compound  space group  case  method  remark  result  measured
ordered InSe0.5S0.5  P-3m1, trigonal  -  PBE+D3(BJ)  -  lattice constant a 3.945 Å; lattice constant c 16.39 Å; density 5.120 g/cm³; mean distance to the nearest neighbour 2.592 Å; mean spacing of the layers 8.197 Å  -
CSi3  P3m1, trigonal  -  DFT-PBEsol  -  lattice constant a 3.361 Å; lattice constant c 5.924 Å  -
wurtzite GaN  -  -  DFT-PBEsol  -  lattice constant a 3.183 Å; lattice constant c 5.186 Å; density 6.109 g/cm³; mean distance to the nearest neighbour 1.946 Å; shortest distance between two atoms 1.946 Å  a = 3.189, c = 5.185 Å (wurtzite, 298 K), density = 6.1 g/cm³ (hexagonal, 293 K)
Zr2CN  P-3m1, trigonal  -  DFT-PBE  -  lattice constant a 3.297 Å; lattice constant c 16.10 Å  -
cubic SrSnO3  Pm-3m, cubic  -  DFT-PBE  -  lattice constant a 4.101 Å; density 6.123 g/cm³; mean distance to the nearest neighbour 2.220 Å; mean distance from Sr to its 12 nearest neighbours 2.900 Å  SrSnO3 (orthorhombic, Pnma): density = 6.56 g/cm³ (powder, X-ray density)
Gd2O3  Ia-3, cubic  Ca replacing Gd (Ca(Gd)) (site 2 of 2), 1 in 16  DFT-PBEsol  -  lattice constant a 10.71 Å; mean distance from the doped site to its 6 nearest neighbours 2.366 Å; change in volume per atom -0.329 %  -
Sn2S3Se  Ima2  -  DFT-PBE  -  lattice constant a 7.611 Å; lattice constant b 10.63 Å; lattice constant c 7.485 Å  -
AlBNSb  R3m  Ge substituting for Al, 1 in 7  DFT-PBEsol  -  lattice constant a 3.442 Å; lattice constant c 17.29 Å; mean distance from the doped site to its 3 nearest neighbours 2.406 Å; change in volume per atom 2.619 %  -
SiO2  Fddd, orthorhombic  -  DFT-PBEsol  -  lattice constant a 4.734 Å; lattice constant b 9.486 Å; lattice constant c 14.79 Å  -
Au2CuSn3  P-3m1, trigonal  -  DFT-PBE  -  lattice constant a 4.340 Å; lattice constant c 16.39 Å  -
SnSi5C6  Cm, monoclinic  P replacing C (P(C)) (site 4 of 6), 1 in 12  DFT-PBE  -  lattice constant a 16.74 Å; lattice constant b 3.243 Å; lattice constant c 5.302 Å; mean distance from the doped site to its 4 nearest neighbours 2.251 Å; change in volume per atom 5.063 %  -
KNi2Se2  I4/mmm  -  DFT-PBEsol  -  lattice constant a 3.879 Å; lattice constant c 12.79 Å; density 5.426 g/cm³; mean distance to the nearest neighbour 2.542 Å; shortest distance between two atoms 2.346 Å  a = 3.909, c = 13.412 Å (300 K, diffraction)
2H-WTe2  P63/mmc  As substituting for Te, 1 in 16  rev-vdW-DF2  -  lattice constant a 3.533 Å; lattice constant c 13.85 Å; mean distance from the doped site to its 3 nearest neighbours 2.545 Å; change in volume per atom -2.035 %  -
TaNbAsP  Imm2, orthorhombic  Ti replacing Nb (Ti(Nb)), 11.1% Ti  DFT (LDA)  -  lattice constant a 3.331 Å; lattice constant b 3.380 Å; lattice constant c 11.39 Å; mean distance from the doped site to its 6 nearest neighbours 2.520 Å; change in volume per atom -0.245 %  -
CdZn3S2Te2  Cmm2  under -2% of biaxial strain in the (010) plane ({100} on the underlying tetragonal axes)  DFT-PBEsol  -  lattice constant a 8.053 Å; lattice constant b 8.448 Å; lattice constant c 5.683 Å  -
MnNiTi2O6  R3, rhombohedral  Cu replacing Ni (Cu(Ni)), 1 in 4  DFT-PBE  -  lattice constant a 5.097 Å; lattice constant c 14.08 Å; mean distance from the doped site to its 6 nearest neighbours 2.186 Å; change in volume per atom 0.055 %  -
CdNiTiTe4  -  2D form  DFT-PBE  -  lattice constant a 3.817 Å; height between the outermost atoms 10.74 Å  -
In3Ga2P4As  Cm, monoclinic  -  DFT-PBE  -  lattice constant a 7.132 Å; lattice constant b 4.120 Å; lattice constant c 17.06 Å  -
ordered LaMg0.75Zn0.25  Im-3m, cubic  -  DFT-r2SCAN  -  lattice constant a 7.835 Å  -
ordered Sc0.75In0.25N  Cmmm, orthorhombic  -  DFT (LDA)  -  lattice constant a 6.289 Å; lattice constant b 8.988 Å; lattice constant c 3.172 Å  -
Hf2Nb2C2PN  I4/mmm  F substituting for N, 1 in 4  DFT-PBEsol  -  lattice constant a 4.723 Å; lattice constant c 9.249 Å; mean distance from the doped site to its 6 nearest neighbours 2.502 Å; change in volume per atom 1.520 %  -
PdNiSi2  Pmn21  -  DFT-PBEsol  -  lattice constant a 3.386 Å; lattice constant b 5.370 Å; lattice constant c 5.832 Å; density 6.931 g/cm³; mean distance to the nearest neighbour 2.333 Å; shortest distance between two atoms 2.333 Å  -
HgZnSeTe  R3m, rhombohedral  Au replacing Hg (Au(Hg)), 25% Au  DFT (LDA)  -  lattice constant a 4.177 Å; lattice constant c 21.27 Å; mean distance from the doped site to its 4 nearest neighbours 2.617 Å; change in volume per atom -2.642 %  -
NaVO2  C2/m, monoclinic  under +1.5% of biaxial strain in the (001) plane ({0001} on the underlying hexagonal axes)  DFT-PBEsol  not the ground state  lattice constant a 5.185 Å; lattice constant b 3.006 Å; lattice constant c 5.626 Å  NaVO2 (C2/m): a = 5.222, b = 2.975, c = 5.649 Å (powder, 20 K, diffraction, on the paper's own axes)